First-principles data

At the r2SCAN meta-GGA level, HgCa2F6 [Immm, orthorhombic] ((001) in-plane biaxial strain of +1.2%) (remark: without LO-TO splitting) shows a highest optical phonon frequency at Γ of 371 cm^-1.
At the r²SCAN+D3(BJ)-ATM level, CsSbCl6 [R-3, rhombohedral] (+2.4% biaxial strain parallel to (0001), zero out-of-plane strain) shows a lowest zone-center optical phonon frequency (negative if imaginary) of 37.68 cm^-1, an average ε_∞ of 2.861, a polarization-averaged long-wavelength refractive index of 1.692 and a birefringence Δn (n_e − n_o) of 0.031.
In the lab, Ca2AuN (Cmcm) shows a volume of 19.89 Å³/atom (diffraction). At the DFT (PBEsol) level, Ca2AuN [R3m] shows a V/N of 19.5 Å³ per atom.
Experiment gives SnZr3 (A15, Pm-3n) a band gap of 0 eV (a metal, no gap). At the OFR2 level, SnZr3 [Pm-3m, cubic] shows a calculated electronic band gap of 0.00 eV.
At the r²SCAN-L level, Al3InP2As2 [R3m, rhombohedral] ((0001) in-plane biaxial strain of -1%) shows a V/N of 22.5 Å³ per atom.
According to PBEsol+D3(BJ), Sn2PbSrO6 [R3, rhombohedral] (+1.6% axial strain along [0001] at fixed cross-section) has an E_strained − E_unstrained of 1.158 meV/atom and an applied uniaxial stress (σ > 0 for tension) of 1.870 GPa.
At the HSE06 hybrid DFT level, Mg2Zn2S3Te [P3m1] (at 6 GPa) shows a cell parameter a of 3.916 Å, a cell parameter along the c axis of 13.01 Å, a mass per unit volume of 3.873 g cm⁻³, an average distance from each atom to its closest neighbor of 2.374 Å, a shortest center-to-vertex distance in the S coordination polyhedron of 2.296 Å and a maximum distance from S to its first-shell neighbors of 2.390 Å.
At the HSE06 hybrid DFT level, TaNbWRu [P4mm] shows a bulk modulus of 266 GPa.
According to AM05, Fe4TiSc [F-43m, cubic] (remark: doubtful) has a V/N of 12.8 Å³ per atom.
According to PET-MAD-S 1.6 (machine-learned potential), VBaN3 [Cmcm, orthorhombic] (under an applied pressure of 8 GPa) has a V/N of 14.5 Å³ per atom.
According to DFT-LDA, LiRbI2 [Cmcm, orthorhombic] has a V/N of 36.3 Å³ per atom.
According to LAK, HfMoS4 [Pm] has a density of states within about 0.2 eV of the Fermi energy of 0.517 states/eV per atom.